First-principles data

According to CHGNet 0.3.0 (machine-learned potential), YPb$_2$TaO$_6$ (P4/mmm) (12 GPa) has a mean atomic volume of 14.2 Å3/atom. According to DFT-r2SCAN, NaCr3O2F6 (P21/c) has a largest single-site spin moment (m$_{max}$) of 2.870 μB. At the DFT-PBEsol level, CaF2-type NiSi$_2$ (shear strain of +5.4% between the [001] and [110] directions) shows an electronic density of states near the Fermi level (within about 0.2 eV) of 0.307 states/eV per atom, an average band velocity magnitude at E$_F$ of 6.298 10⁵ m/s, an elastic strain energy of 9.133 meV/atom and a σ$_{shear}$ of 4.251 GPa. At the revPBE+D3(BJ) level, Sn$_2$GeSiO$_8$ (P2/m) (+4.5% biaxial (001) strain at constant perpendicular cell length) shows an elastic strain energy of 56.87 meV/atom and a direction-averaged in-plane stress σ$_{ip}$ (positive for tension) of 17.30 GPa. According to DFT-r2SCAN, WSi$_2$ (P6/mmm) (remark: doubtful) has an average band velocity magnitude at E$_F$ of 7.732 10⁵ m/s. According to DFT-PBEsol, L10 FePd (P4/mmm) has a ΔH$_f$ of -0.03 eV per atom. According to PBE+U, GdPt4Ge12 (Im-3) has a total magnetic moment per atom of 0.42 μ_B/atom. At the DFT-r2SCAN level, TiSi$_2$O$_6$ (C2) (+2% biaxial (100) strain at constant perpendicular cell length) shows a direction-averaged hole mass m$_h$ (harmonic mean) of 2.571 m_e. According to WC, TaRhRu$_2$ (P4/mmm) (remark: doubtful: it includes the strain energy of another functional's geometry) has a ΔH$_f$ of -0.32 eV per atom. According to PET-MAD-S 1.6 (machine-learned potential), HfWO5 (Pm) has a mean atomic volume of 12.9 Å3/atom. According to DFT-r2SCAN, Zr$_5$TiN$_6$ (Pmmm) (-2% isotropic strain within the (001) plane) has a cell parameter a of 3.141 Å, a unit-cell parameter b of 4.452 Å, a cell length c of 9.765 Å, a density of 7.150 g/cc, a mean distance to the closest neighbouring atom of 2.219 Å and a smallest first-neighbour distance of zirconium of 2.226 Å. Measurements on unstrained Sn (Fd-3m) find a volume of 34.19 Å³/atom (diffraction). At the MACE-MPA-0 (machine-learned potential) level, α-Sn (Fd-3m) (-0.5% biaxial strain in the (001) plane) shows a mean atomic volume of 35.7 Å3/atom. At the DFT-PBE level, GeZrTi$_2$O$_8$ (Imm2) (keeping the HfZrTi$_2$O$_8$ lattice) shows a direction-averaged hole mass m$_h$ (harmonic mean) of 2.337 m_e. According to DFT-PBE, wurtzite MgO (P63mc) (+2% biaxial strain in the (10-10) plane) has an elastic strain energy of 4.749 meV/atom and a direction-averaged in-plane stress σ$_{ip}$ (positive for tension) of 3.257 GPa. According to DFT (LDA), HfWN$_2$ (P$\bar{6}$m2) (-1% isotropic strain within the (10$\bar{1}$0) plane) has an electronic density of states near the Fermi level (within about 0.2 eV) of 0.194 states/eV per atom, an average band velocity magnitude at E$_F$ of 2.914 10⁵ m/s, an elastic strain energy of 5.002 meV/atom and a direction-averaged in-plane stress σ$_{ip}$ (positive for tension) of -7.466 GPa. According to DFT-PBEsol, HgMgSnSe$_2$S$_2$ (C2) has a density of 5.032 g/cc, a mean distance to the closest neighbouring atom of 2.479 Å, a cell parameter a of 8.112 Å, a unit-cell parameter b of 11.04 Å, a cell length c of 5.786 Å and a β (conventional cell) of 133.9 °. According to PET-OMat-S (machine-learned potential), CsPbCl$_3$ (Pm$\bar{3}$m) (keeping the CsPbBr$_3$ lattice) has a lowest zone-centre optic mode frequency (negative when imaginary) of -80.88 cm⁻¹. In experiments on unstrained ZnF2 (P42/mnm), the density is 4.95 g/cm³ (298 K). In experiments on unstrained ZnF2 (rutile, P42/mnm), a = 4.72, c = 3.14 Å. At the DFT-PBE level, rutile ZnF2 (P42/mnm) (+3% uniaxial strain along [001]) shows a cell parameter a of 4.735 Å, a cell length c of 3.275 Å, a density of 4.677 g/cc, a mean distance to the closest neighbouring atom of 2.037 Å, a smallest first-neighbour distance of fluorine of 2.037 Å and a largest F–ligand distance in the first coordination shell of 2.097 Å. According to PBE+D3, SnSiC$_2$ (P3m1) (ordered P3m1 structure with 38% unlike-atom pairs) (remark: doubtful: it includes the strain energy of another functional's geometry) has an E$_{rel}$ (reference: P3m1 ordering, 25% unlike pairs) of -8.540 meV/atom. According to SevenNet-0 (machine-learned potential), a sheet of Hf4Se3S5 (+1.2% biaxial strain in its plane) has an elastic strain energy of 2.646 meV/atom and a mean normal membrane stress (tension positive) of 0.881 N/m. When SnTe (Fm-3m) is measured, the volume is 31.11 Å³/atom (diffraction). According to DFT (LDA), rock-salt SnTe (Fm-3m) has a mean atomic volume of 30.5 Å3/atom. At the r²SCANh level, Hf$_2$ZrS$_3$Se$_3$ (P3m1) (+1.5% isotropic strain within the (0001) plane) shows a calculated band gap E$_g$ of 1.22 eV. At the TPSS level, cubic NiO (+1.5% isotropic strain within the (001) plane) (remark: not the ground state) shows a total magnetic moment per atom of 0.97 μ_B/atom. According to CHGNet 0.3.0 (machine-learned potential), PdCd (P$\bar{6}$m2) has an isotropic shear modulus μ (Hill approximation) of 15.21 GPa, a Hill Young's modulus E$_H$ of 43.56 GPa, a c$_{11}$ of 111.8 GPa, a c$_{12}$ of 92.56 GPa, a c$_{13}$ of 97.64 GPa and a c$_{33}$ of 192.6 GPa. According to HSE06+D3(BJ), a two-dimensional structure of In$_5$GaTe$_2$Se$_4$ (biaxially strained in plane by +3%) (remark: doubtful) has an electron affinity of 4.46 eV. At the DFT (LDA) level, sulvanite-type Cu$_3$NbS$_4$ shows a calculated band gap E$_g$ of 1.64 eV. According to PBE+U, ZnCdCu2F8 (Cccm) has a total magnetic moment per atom of 0.17 μ_B/atom. At the PET-OMat-S (machine-learned potential) level, LaNi$_2$Sn$_2$ (I4/mmm) shows a ΔH$_f$ of -0.52 eV per atom. According to DFT-PBEsol, ScV$_2$N$_2$Br (P$\bar{6}$m2) (+3% uniaxial strain parallel to [1$\bar{1}$00]) has a calculated band gap E$_g$ of 0.00 eV. According to DFT-r2SCAN, CuAu-ordered Ga$_2$AsSb (P$\bar{4}$m2) (remark: without LO-TO splitting) has a highest phonon wavenumber at q = 0 (without LO–TO splitting) of 245 cm⁻¹. According to GFN1-xTB (tight binding), MoSSe (P$\bar{6}$m2) (+3% uniaxial strain parallel to [11$\bar{2}$0]) (remark: doubtful: it relaxed to a cell whose proportions differ from the given one's by over 8%) has a direction-averaged hole mass m$_h$ (harmonic mean) of 1.431 m_e, an elastic strain energy of 6.285 meV/atom and an applied uniaxial stress (σ > 0 for tension) of 3.426 GPa. At the SevenNet-l3i5 (machine-learned potential) level, MgSnAs2 (P3m1) shows an isotropic shear modulus μ (Hill approximation) of 14.31 GPa, a Hill Young's modulus E$_H$ of 38.74 GPa, a c$_{11}$ of 68.03 GPa, a c$_{12}$ of 38.75 GPa, a c$_{13}$ of 29.60 GPa and a c$_{33}$ of 67.06 GPa.